Simulation summary

| Formula | Space group | System | Functional | Remark | Result | observed |
|---|---|---|---|---|---|---|
| Sn2CuAu | P-6m2 | +1.6% biaxial strain in the (0001) plane | RPBE | - | density of states within about 0.2 eV of the Fermi level 0.361 states/eV per atom | - |
| TaTiNb2Cu4 | P4mm | at 16 GPa | SevenNet-l3i5 (machine-learned potential) | - | volume 13.9 Å³/atom | - |
| MoW2TaP4 | Pmm2 | +1% uniaxial strain along [100] | PBE | - | volume 15.0 Å³/atom | - |
| ordered Ba0.5Sr0.5TiO3 | Fm-3m | -2.4% biaxial strain in the (001) plane | PBEsol | - | theoretical band gap 1.78 eV | Ba0.5Sr0.5TiO3 (alloy, Pm-3m): optical gap 3.05 eV (film, spin-coated at 5500 rpm on Si(100), annealed 850 C, reflectance Tauc plot) |
| Hg3SSeTe | P3m1 | - | PET-OMat-S+D3(BJ) (machine-learned potential) | - | lowest optical phonon at the zone centre (negative if imaginary) 11.10 cm⁻¹ | - |
| AlInO3 | R-3c | - | revPBE | - | electron effective mass 0.26 m_e | - |
| RuO4 | C2/c | - | r²SCAN+D3(BJ) | - | volume 14.6 Å³/atom | - |
| Sn3MgO4 | Cm | - | PBE+D3(BJ) | without LO-TO splitting | highest zone-center phonon 562 cm-1 | - |
| AlGa2P2As | P3m1 | at 6 GPa | SCAN | - | theoretical band gap 1.71 eV | - |
| zinc blende InSb | - | - | LDA | - | bulk modulus 46 GPa | bulk modulus 47.3 GPa |
| PbBeCTe | I212121 | - | PBE | doubtful: it includes the strain energy of another functional's geometry | formation energy 0.58 eV/atom | - |
| La2Ni4Zn3Ge3 | P6/mmm | +1.2% biaxial strain in the (0001) plane | PBEsol | - | strain normal to the (0001) plane -1.130 % | - |